First-principles data

1. strontium zinc phosphide (SrZn2P2) (space group P-3m1): MS2 theoretical minimum direct band gap 1.179 eV [measured: smallest direct gap 1.89 eV (powder, diffuse reflectance)]
2. Ga2PAs (space group Pm): HSE06@PBE theoretical minimum direct band gap 2.024 eV [measured: GaP0.5As0.5 (alloy, F-43m): smallest direct gap 2.04 eV (polycrystal, 1e+17 carriers per cm³, 300 K, electroreflectance)]
3. Ge5Si7 (space group P3m1), -1.5% biaxial strain in the (10-10) plane, other dimensions held: DFT-HSE06 theoretical minimum direct band gap 0.913 eV
4. KF (space group Fm-3m): GW (G0W0@PBE) theoretical minimum direct band gap 9.507 eV [measured: band gap 11.0 eV (NaCl structure, approximate value)]
5. Sr2CdWO6 (space group Imm2): LDA+U theoretical minimum direct band gap 2.980 eV
6. lithium chloride (LiCl) (space group Fm-3m), at the lattice parameters of LiBr: GW (G0W0@PBE) theoretical minimum direct band gap 8.057 eV [measured: unstrained LiCl (rock salt, Fm-3m): band gap 9.4 eV (mostly low-temperature values)]
7. Sc2InN3 (space group P-3m1), +2.4% biaxial strain in the (0001) plane: HSE03 theoretical minimum direct band gap 3.207 eV
8. hafnium platinum sulfide (HfPtS4) (space group P2/m), (100)-plane biaxial strain: +1.6%: HSE06@PBE theoretical minimum direct band gap 1.780 eV
9. Ga3AlN4 (space group P-43m), +0.5% uniaxial strain along [111]: DFT (LDA) theoretical minimum direct band gap 2.455 eV [measured: Ga3AlN4 (alloy, P63mc): band gap 3.95 eV (film, 106 nm, 300 K, spectroscopic ellipsometry)]
10. As2Te3, sheet: HSE06@PBE theoretical minimum direct band gap 1.167 eV
11. silver lithium copper sulfide (AgLi2CuS2) (space group P-6m2), at the lattice parameters of NaLi2CuS2: DFT-PBEsol (remark: doubtful: the gap is so narrow that the bands may be crossed or inverted) theoretical minimum direct band gap 0.111 eV
12. GeSi2O6 (space group C222): HSE06@PBE theoretical minimum direct band gap 6.242 eV
13. WZ GaAs, under uniaxial strain of +1.5% in the [0001] direction: HSE06@PBE theoretical minimum direct band gap 0.949 eV [measured: unstrained GaAs (zincblende, F-43m): band gap 1.43 eV]
14. hafnium zirconium selenide (Hf3ZrSe8) (space group Pmm2): HSE06@PBE theoretical minimum direct band gap 1.144 eV
15. trigonal Te, +1.5% biaxial strain in (10-10), no Poisson relaxation: GW (G0W0@PBE) theoretical minimum direct band gap 0.428 eV [measured: unstrained Te (P3121): band gap 0.33 eV]
16. GeSiO4 (space group C2), on the lattice of SnSiO4: WC theoretical minimum direct band gap 4.093 eV